bismuthinite (Bi2S3) (Pnma): theory against experiment

Lattice thermal conductivity at 300 K. Calculations give 1.4 W/(m K) with r2SCAN+rVV10. In the lab it is 0.021 W/(cm K), or 2.1 W/(m K) (thermal conductivity).

Volume. Calculations give 23.96 Å³/atom with LDA, 26.07 Å³/atom with HSE06, 26.64 Å³/atom with PBE, 24.38 Å³/atom with MACE-MPA-0+D3(BJ) (machine-learned potential), 24.26 Å³/atom with PBEsol, 26.42 Å³/atom with MACE-MPA-0 (a learned potential that was trained on PBE), at its own relaxed structure and not DFT's, 24.61 Å³/atom with HSEsol, 23.64 Å³/atom with revPBE+D3, 25.7 Å³/atom with SCAN, 26.09 Å³/atom with PBE0, 24.3 Å³/atom with PBE+D3, 26.06 Å³/atom with r2SCAN, 25.6 Å³/atom with optB88-vdW and 24.28 Å³/atom with PBE+D3(BJ). Experiment gives 25.35 Å³/atom (diffraction).

Cohesive energy. Calculations give 3.08 eV/atom with the RPA on formation and cohesion (on r2SCAN's orbitals), 3.06 eV/atom with diffusion Monte Carlo, on the r2SCAN+rVV10 structure, 3.21 eV/atom with PBE, 3.08 eV/atom with RPA, on the r2SCAN+rVV10 structure, 3.11 eV/atom with r2SCAN and 3.32 eV/atom with r2SCAN+rVV10. Experiment gives 1393.7 kJ/mol, or 2.8889 eV per atom (298.15 K, enthalpy of atomisation at 298 K).

Band gap. Calculations give 1.60 eV with r2SCAN+rVV10, 1.26 eV with optB88-vdW, 1.77 eV with HSE06@PBE, 1.87 eV with GW (G₀W₀@r2SCAN), 1.98 eV with HSE06, 1.38 eV with PBE, 1.19 eV with vdW-DF3-opt2, 1.91 eV with LAK, on the r2SCAN+rVV10 structure, 1.29 eV with vdW-DF2, 2.70 eV with PBE0, 1.21 eV with PBE+D3, 1.34 eV with optB86b-vdW, 1.24 eV with LDA and 1.49 eV with BEEF-vdW. In the lab it is 1.3 eV (orthorhombic), 1.25 eV (orthorhombic) and 1.26 eV (optical gap, at room temperature, by diffuse reflectance, on a powder).

Young's modulus. Calculations give 61.8 GPa with LDA, 49.3 GPa with rev-vdW-DF2, 30.4 GPa with PBE0, 43.1 GPa with MS2, 38.3 GPa with r2SCAN0, 48.6 GPa with HSEsol, 50.9 GPa with revTPSS, 65.5 GPa with HSE06+D3, 57.1 GPa with PBE+D3, 51.3 GPa with optB86b-vdW, 52.9 GPa with PBEsol, 51.9 GPa with vdW-DF3-opt2, 33.4 GPa with r2SCAN and 43 GPa with rVV10. Experiment gives 41.5 GPa.

Transverse speed of sound. Calculations give 1.67 km/s with r2SCAN+rVV10. Measurements give 1.6 km/s.